Calculated properties

We ran PBE+D3(BJ) on W3MoS8 [Imm2] ((010)-plane biaxial strain: +1.6%) and found that its longest distance from S to its first shell of neighbours is 2.419 Å and its strain normal to the (010) plane is -0.518 %.
When Mg2LuB6 [Cmmm] is calculated with GGA-PBE, the formation energy is -0.32 eV per atom.
We ran PBE+D3(BJ) on RbAlPBr [Cc] and found that its theoretical smallest direct gap is 2.075 eV.
We ran GGA-PBE on CdZnSSe [P3m1] ((0001) in-plane biaxial strain of +2%, no out-of-plane cell relaxation) (remark: without LO-TO splitting) and found that its highest zone-center phonon frequency is 252 cm⁻¹.
We ran rev-vdW-DF2 on MoVS4 [P-6m2] (+1% biaxial strain in the (0001) plane) and found that its net magnetic moment is 0.12 μB per atom.
We ran AM05+U on minrecordite (CaZnC2O6) and found that its hole mass (harmonic mean over directions) is 2.464 m_e.
When W2V2Ge3Si5 [Pm] is calculated with GGA-PBEsol, the volume is 13.5 Å³ per atom.
When TaNb2CN2 [P-6m2] (+1.5% biaxial strain in the (0001) plane) is calculated with PW91, the density of states within about 0.2 eV of the Fermi level is 0.412 states/eV per atom.
When InGa4P2Bi3 [R3m] is calculated with PET-MAD-S 1.6 (machine-learned potential), the lowest optical phonon at the zone centre (negative if imaginary) is 28.61 cm⁻¹.
When Cs2Mn4Zn2O7 [P4_2/mnm] is calculated with PBE+U, the net magnetic moment is 0.00 μB per atom.
We ran GW (G0W0 from PBE) on zinc blende GaN [F-43m] and found that its theoretical band gap is 2.88 eV. Measurements on GaN (F-43m) find a band gap of 3.3 eV (zincblende, 0 K, direct).
When sylvanite (AuAgTe4) ((100)-plane biaxial strain: -3%) is calculated with GGA-PBEsol, the volume is 25.9 Å³ per atom. As measured, unstrained AuAgTe4 (P2/c) has a volume of 27.76 Å³/atom (diffraction).
We ran MACE-MPA-0 (machine-learned potential) on Hg5Se4Te [I-4m2] (ε_[001] = -1%, uniaxial) (remark: without LO-TO splitting) and found that its highest zone-center phonon frequency is 152 cm⁻¹.
When IrO2 [P4_2/mnm] is calculated with GGA-PBEsol, the volume is 10.5 Å³ per atom. Measurements on IrO2 (P42/mnm) find a volume of 10.68 Å³/atom (diffraction).
When Sn4Ge9C3 [P3m1] is calculated with PET-OMAD-S (machine-learned potential), the bulk modulus is 73 GPa.
When Y3Ag2AuMg3 [Amm2] is calculated with GGA-PBEsol, the formation energy is -0.24 eV per atom.
We ran DFT-LDA on BaScAg2Sb4 [P4mm] and found that its density is 7.389 g/cm³, its mean distance to the nearest neighbour is 2.958 Å, its lattice constant a is 4.328 Å, its lattice constant c is 10.62 Å and its mean distance from the Sc site to its 12 nearest neighbours is 3.154 Å.
We ran GFN1-xTB (tight binding) on Pt2SSe3 [P2/m] (ε_[010] = -1.5%, uniaxial) (remark: doubtful: the average over energy may be far from the value at the Fermi level itself, and can even change the other way) and found that its density of states within about 0.4 eV of the Fermi level is 0.360 states/eV per atom.
When a freestanding sheet of InS is calculated with GGA-PBEsol, the mean distance to the nearest neighbour is 2.522 Å, the height between the outermost atoms is 3.113 Å, the lattice constant a is 3.881 Å, the lattice constant b is 10.94 Å and the mean distance from the S site to its 3 nearest neighbours is 2.538 Å.
When MnB2 [P6/mmm] is calculated with r²SCAN, the density of states within about 0.4 eV of the Fermi level is 0.135 states/eV per atom and the largest spin moment on one atom is 2.829 μB. Measurements on it find an ordered moment of 2.6 μB (powder, for Mn, neutron diffraction).
When Pb2SnTiO6 [P4mm] is calculated with GGA-PBE, the bulk modulus is 71 GPa.
When orthorhombic Ba2LaCu3O7 is calculated with GGA-PBEsol, the volume is 13.6 Å³ per atom.
When a sheet of AgPb4O4Cl is calculated with r²SCAN+rVV10, the ionization potential is 5.91 eV.
We ran DFT-LDA on a freestanding sheet of PbSe (isotropic in-plane strain of -1%) and found that its mean electron effective mass is 0.09 electron masses.
We ran BLYP on a freestanding sheet of VCl3 (isotropic in-plane strain of +1.2%) and found that its density of states within about 0.2 eV of the Fermi level is 0.712 states/eV per atom, its spin polarisation near the Fermi level is 100 %, its largest spin moment on one atom is 2.062 μB, its energy relative to the unstrained cell is 1.398 meV/atom and its mean in-plane stress, positive in tension is 0.493 N/m.
When tetragonal TlSe [I4/mcm] is calculated with HSE, the theoretical smallest direct gap is 0.914 eV. When it is measured, the smallest direct gap is 0.99 eV (in the basal plane, polarised optical measurement).
We ran PBE0@PBE on SrO [P4/nmm] and found that its theoretical smallest direct gap is 5.673 eV. As measured, SrO (Fm-3m) has a smallest direct gap of 5.79 eV (at X, at an unstated temperature, by optical measurements, on a single crystal).
We ran GGA-PBE on InAlP2 [R3m] ((0001)-plane biaxial strain: +1%) and found that its volume is 23.9 Å³ per atom.
We ran GGA-PBEsol on AsTaO4 [Cmmm] and found that its formation energy is -2.02 eV per atom.
We ran PET-OMAD-S (machine-learned potential) on CuPt-ordered In2PAs (+1% axial strain along [0001] at fixed cross-section) and found that its lowest optical phonon at the zone centre (negative if imaginary) is 48.45 cm⁻¹.
When Sr3CdF8 [Pm-3m] is calculated with PBE+D3, the volume is 15.8 Å³ per atom.
When HfTiOs2As2 [Amm2] ((100)-plane biaxial strain: -0.5%) is calculated with PET-OMat-S (machine-learned potential), the volume is 16.0 Å³ per atom.